First-principles data

tetragonal B2Ir3Pt3Ti2 (P4mm, tetragonal) / r2SCAN meta-GGA / density of states within about 0.2 eV of the Fermi level: 0.436 states/eV per atom
AgNiAsCl (R3m), at 5 GPa / DFT (PBEsol) / density of states within about 0.2 eV of the Fermi level: 0.584 states/eV per atom / mean Fermi velocity: 3.150 10⁵ m/s
orthorhombic Ag6SnZn (Pmm2, orthorhombic), (100) biaxial strain, ε∥ = +2.4%, ε⊥ = 0 / DFT (PBEsol) / density of states within about 0.2 eV of the Fermi level: 0.338 states/eV per atom / mean in-plane stress, positive in tension: 4.795 GPa
Pb3C2Ge (P3m1) / r2SCAN meta-GGA / density of states within about 0.2 eV of the Fermi level: 0.227 states/eV per atom
orthorhombic HfSe4V (Cmmm, orthorhombic) / DFT (PBEsol) / density of states within about 0.2 eV of the Fermi level: 0.654 states/eV per atom / spin polarisation near the Fermi level: 83.18 % / largest spin moment on one atom: 1.314 μB
NaCl-type AlAs / DFT (PBE) / density of states within about 0.2 eV of the Fermi level: 0.396 states/eV per atom / mean Fermi velocity: 7.460 10⁵ m/s
monoclinic C2CaGa2 (P2/m, monoclinic) / WC / density of states within about 0.2 eV of the Fermi level: 0.321 states/eV per atom
RhCu2Al2 (R3m) / DFT (PBEsol) / density of states within about 0.2 eV of the Fermi level: 0.464 states/eV per atom
rock-salt MnO (Fm-3m, cubic) / LDA (VWN) (remark: not the ground state) / density of states within about 0.2 eV of the Fermi level: 0.540 states/eV per atom / mean Fermi velocity: 3.858 10⁵ m/s / spin polarisation near the Fermi level: 34.03 % / largest spin moment on one atom: 4.149 μB [experiment: ordered moment = 5 μB (for Mn, neutron diffraction)]
NbS2Se2Ta, two-dimensional crystal, uniaxial strain εxx = -1%, x ∥ shortest lattice vector / DFT (PBEsol) / density of states within about 0.2 eV of the Fermi level: 0.520 states/eV per atom / energy relative to the unstrained cell: 0.984 meV/atom / uniaxial stress, positive in tension: -0.927 N/m
TaVCN (P3m1) / TPSS / density of states within about 0.2 eV of the Fermi level: 0.655 states/eV per atom / mean Fermi velocity: 2.915 10⁵ m/s
orthorhombic CuGaO2 (Cmc2_1, orthorhombic) / r2SCAN meta-GGA (remark: doubtful) / density of states within about 0.2 eV of the Fermi level: 0.092 states/eV per atom
Cr2Te3 (R-3) / r2SCAN meta-GGA / density of states within about 0.2 eV of the Fermi level: 0.236 states/eV per atom / spin polarisation near the Fermi level: 74.42 % / largest spin moment on one atom: 3.455 μB [experiment: Cr2Te3 (P-31c): ordered moment = 2.1 μB (for Cr, neutron diffraction)]
Heusler FeCo2In (Fm-3m) / DFT (PBE) (remark: doubtful) / density of states within about 0.2 eV of the Fermi level: 0.396 states/eV per atom / spin polarisation near the Fermi level: 6.18 %
rock-salt TaC (Fm-3m) / DFT (PBE) / density of states within about 0.2 eV of the Fermi level: 0.315 states/eV per atom / mean Fermi velocity: 9.639 10⁵ m/s / shear modulus (Hill average): 226.9 GPa / Young's modulus (Hill average): 553.1 GPa / elastic constant C11: 740.9 GPa / elastic constant C12: 121.6 GPa [experiment: shear modulus = 216 GPa (room-temperature experiment of Brown et al. 1966), Young's modulus = 560 GPa, C11 = 595 GPa (B1, single crystal, ultrasonics), C12 = 150 GPa (B1, single crystal, neutron data)]
hexagonal Co3GeSi2Ti3 (P-62m, hexagonal), +0.8% isotropic strain within the (0001) plane / optB86b-vdW / density of states within about 0.2 eV of the Fermi level: 0.827 states/eV per atom